Compound; Space group; System; measured; Functional; Result
PdNi; P-6m2; -; -; PBE; "lattice parameter a 2.706 Å; c-axis lattice parameter 4.229 Å; crystallographic density Dx 10.22 g/cm^3; mean NN distance 2.629 Å; shortest bond length from Ni to its first coordination sphere 2.629 Å; longest Ni–neighbour distance in the first coordination sphere 2.706 Å"
MnCoNi2; Pmmm; -1% [100] uniaxial strain; -; PBEsol; "lattice parameter a 2.437 Å; lattice constant b 3.524 Å; c-axis lattice parameter 4.937 Å; crystallographic density Dx 9.056 g/cm^3; mean NN distance 2.428 Å; shortest bond length from Co to its first coordination sphere 2.437 Å"
ordered Mg0.4Zn0.6O; R3m; -; -; PBE; "lattice parameter a 3.269 Å; c-axis lattice parameter 39.93 Å; crystallographic density Dx 4.378 g/cm^3; mean NN distance 1.997 Å; shortest bond length from Mg to its first coordination sphere 1.986 Å; longest Mg–neighbour distance in the first coordination sphere 1.998 Å"
ZrO2; P42/nmc; biaxially strained by -1.2% in the (110) plane; unstrained ZrO2 (tetragonal, P42/nmc): a = 5.11 Å (face-centred fluorite-type cell), density 6.1 g/cm³; PBE; "lattice parameter a 3.610 Å; c-axis lattice parameter 5.217 Å; crystallographic density Dx 6.020 g/cm^3; mean NN distance 2.080 Å; shortest bond length from O to its first coordination sphere 2.080 Å; longest O–neighbour distance in the first coordination sphere 2.080 Å"
CrFeO3; R-3; -2.4% [0001] uniaxial strain; unstrained CrFeO3 (R-3c): density 5 g/cm³; PBE; "lattice parameter a 5.064 Å; c-axis lattice parameter 13.39 Å; crystallographic density Dx 5.220 g/cm^3; mean NN distance 1.939 Å; shortest bond length from O to its first coordination sphere 1.936 Å; longest O–neighbour distance in the first coordination sphere 2.222 Å"
Dy2CoPtO6; P21/c; -; -; PBE+U; "lattice parameter a 5.316 Å; lattice constant b 5.773 Å; c-axis lattice parameter 9.329 Å; angle between the a and c axes of the conventional cell 124.6 degrees"
ordered InP0.5As0.5; R3m; -; -; PBE; "lattice parameter a 4.292 Å; c-axis lattice parameter 21.05 Å; crystallographic density Dx 4.976 g/cm^3; mean NN distance 2.607 Å"
NiSi; Pmmn; +2.4% biaxial strain in the (100) plane; "NiSi (Pmmn): a = 3.027 Å (powder XRD, on the paper's own axes); unstrained NiSi (B31 (MnP type), Pnma): density 5.86 g/cm³"; PBEsol; "lattice parameter a 2.851 Å; lattice constant b 3.335 Å; c-axis lattice parameter 4.795 Å; crystallographic density Dx 6.320 g/cm^3; mean NN distance 2.359 Å; shortest bond length from Si to its first coordination sphere 2.359 Å"
Ag4Mn3NiO8; C2/m; -; -; PBE+U; "lattice parameter a 10.67 Å; lattice constant b 6.013 Å; c-axis lattice parameter 6.439 Å; angle between the a and c axes of the conventional cell 113.3 degrees"
NiO; R-3m; -; a = 4.18 Å (NaCl type, rhombohedrally distorted), density 6.79 g/cm³ (trigonal, 296 K, X-ray density); PBEsol; "lattice parameter a 2.923 Å; c-axis lattice parameter 7.090 Å; crystallographic density Dx 7.093 g/cm^3; mean NN distance 2.060 Å"
ordered Hf0.5Zr1.5NbN3; P3m1; -; -; PBEsol; "lattice parameter a 3.179 Å; c-axis lattice parameter 15.47 Å; crystallographic density Dx 8.855 g/cm^3; mean NN distance 2.233 Å; shortest bond length from Hf to its first coordination sphere 2.231 Å; longest Hf–neighbour distance in the first coordination sphere 2.232 Å"
AlVS4; Cmmm; -; -; PBEsol; "lattice parameter a 7.837 Å; lattice constant b 8.132 Å; c-axis lattice parameter 3.356 Å; crystallographic density Dx 3.201 g/cm^3; mean NN distance 2.309 Å"
Ga2AlBN4; Cm; -; -; PBE; "lattice parameter a 11.08 Å; lattice constant b 3.046 Å; c-axis lattice parameter 5.286 Å; crystallographic density Dx 4.872 g/cm^3; mean NN distance 1.753 Å; angle between the a and c axes of the conventional cell 117.0 degrees"
Ti3Ta2NbC6; P3m1; biaxially strained by +2.4% in the (0001) plane; -; PBEsol; "lattice parameter a 3.171 Å; c-axis lattice parameter 14.89 Å; crystallographic density Dx 8.585 g/cm^3; mean NN distance 2.204 Å; shortest bond length from Nb to its first coordination sphere 2.222 Å; longest Nb–neighbour distance in the first coordination sphere 2.228 Å"
ordered Ga0.625Al0.375N; Cm; +0.75% [001] uniaxial strain; -; PBEsol; "lattice parameter a 11.61 Å; lattice constant b 3.149 Å; c-axis lattice parameter 11.00 Å; crystallographic density Dx 5.079 g/cm^3; mean NN distance 1.915 Å; shortest bond length from N to its first coordination sphere 1.896 Å"
ordered Ba0.5Sr0.5ZrO3; P4/mmm; -; -; PBEsol; "lattice parameter a 4.162 Å; c-axis lattice parameter 8.322 Å; crystallographic density Dx 5.798 g/cm^3; mean NN distance 2.244 Å; shortest bond length from Sr to its first coordination sphere 2.903 Å; longest Sr–neighbour distance in the first coordination sphere 2.943 Å"
NbZrCrN3; I4mm; -; -; PBE; "lattice parameter a 3.142 Å; c-axis lattice parameter 13.20 Å; crystallographic density Dx 7.091 g/cm^3; mean NN distance 2.090 Å"
Ti4In2CN; P-3m1; -; -; PBEsol; "lattice parameter a 3.094 Å; c-axis lattice parameter 13.88 Å; crystallographic density Dx 6.454 g/cm^3; mean NN distance 2.311 Å; shortest bond length from In to its first coordination sphere 2.972 Å; longest In–neighbour distance in the first coordination sphere 3.094 Å"
PbSi3C4; Amm2; Pm configuration; -; PBEsol; "lattice parameter a 3.233 Å; lattice constant b 6.505 Å; c-axis lattice parameter 9.185 Å; crystallographic density Dx 5.836 g/cm^3; mean NN distance 1.927 Å"
WC-type NbN; P-6m2; P = 4 GPa; "NbN (WC type, P-6m2) at ambient pressure: a = 2.95 Å (Nb-rich limit of homogeneity range); NbN (fcc, Fm-3m) at ambient pressure: density 8.4 g/cm³ (298 K)"; PBEsol; "lattice parameter a 2.922 Å; c-axis lattice parameter 2.846 Å; crystallographic density Dx 8.439 g/cm^3; mean NN distance 2.207 Å; shortest bond length from N to its first coordination sphere 2.207 Å; longest N–neighbour distance in the first coordination sphere 2.207 Å"
Zr2TiPtSi4; Pm; -; -; r2SCAN; "lattice parameter a 5.246 Å; lattice constant b 3.807 Å; c-axis lattice parameter 6.500 Å; crystallographic density Dx 6.922 g/cm^3; mean NN distance 2.536 Å; angle between the a and c axes of the conventional cell 96.47 degrees"
CrBC; R-3m; -; -; rev-vdW-DF2; "lattice parameter a 2.645 Å; c-axis lattice parameter 22.84 Å; crystallographic density Dx 5.387 g/cm^3; mean NN distance 1.782 Å"
ordered GaAs0.5Sb0.5; Pmm2; biaxially strained by +1% in the (001) plane; -; PBE; "lattice parameter a 4.283 Å; lattice constant b 12.90 Å; c-axis lattice parameter 5.908 Å; crystallographic density Dx 5.131 g/cm^3; mean NN distance 2.564 Å; shortest bond length from Sb to its first coordination sphere 2.652 Å"
cotunnite-type BaCl2; -; -; a = 7.878, b = 4.731, c = 9.415 Å (diffraction, on the paper's own axes), density 3.9 g/cm³ (298 K); PBE+D3(BJ); "lattice parameter a 7.841 Å; lattice constant b 4.727 Å; c-axis lattice parameter 9.436 Å; crystallographic density Dx 3.954 g/cm^3; mean NN distance 3.112 Å; shortest interatomic distance involving Ba 3.062 Å"
CuFeGe2O6; C222; -; -; PBE+U; "lattice parameter a 5.618 Å; lattice constant b 9.822 Å; c-axis lattice parameter 5.975 Å"
MoSeS; C2/m; biaxially strained by +1% in the (100) plane; -; r2SCAN+D3(BJ); "lattice parameter a 25.94 Å; lattice constant b 3.267 Å; c-axis lattice parameter 5.647 Å; crystallographic density Dx 5.863 g/cm^3; mean NN distance 2.447 Å; shortest bond length from Mo to its first coordination sphere 2.403 Å"
GdTiO3Cl; C2/m; -; -; PBE+U; "lattice parameter a 9.871 Å; lattice constant b 3.947 Å; c-axis lattice parameter 10.08 Å; angle between the a and c axes of the conventional cell 106.3 degrees"
BaScIr6Si4; P6/mmm; -; -; PBEsol; "lattice parameter a 5.583 Å; c-axis lattice parameter 7.306 Å; crystallographic density Dx 12.19 g/cm^3; mean NN distance 2.548 Å; shortest bond length from Sc to its first coordination sphere 3.223 Å; longest Sc–neighbour distance in the first coordination sphere 3.653 Å"
Gd4CuCoO8; Cmmm; -; -; PBE+U; "lattice parameter a 5.339 Å; lattice constant b 12.44 Å; c-axis lattice parameter 5.344 Å"
Co3Ag3Sn2; R3m; ferromagnetic order; -; PBE; "lattice parameter a 4.425 Å; c-axis lattice parameter 23.65 Å; crystallographic density Dx 9.167 g/cm^3; mean NN distance 2.613 Å"
Sb4Se3Te3; P-1; +1% biaxial strain in the (001) plane; -; r2SCAN+D3(BJ); "lattice parameter a 4.197 Å; lattice constant b 7.196 Å; c-axis lattice parameter 10.21 Å; crystallographic density Dx 6.085 g/cm^3; mean NN distance 2.878 Å; shortest bond length from Se to its first coordination sphere 2.766 Å"
CdTe; P6422; -; CdTe (F-43m): density 5.9 g/cm³ (298 K); PBEsol; "lattice parameter a 4.529 Å; c-axis lattice parameter 10.29 Å; crystallographic density Dx 6.544 g/cm^3; mean NN distance 2.840 Å; shortest bond length from Te to its first coordination sphere 2.840 Å; longest Te–neighbour distance in the first coordination sphere 2.840 Å"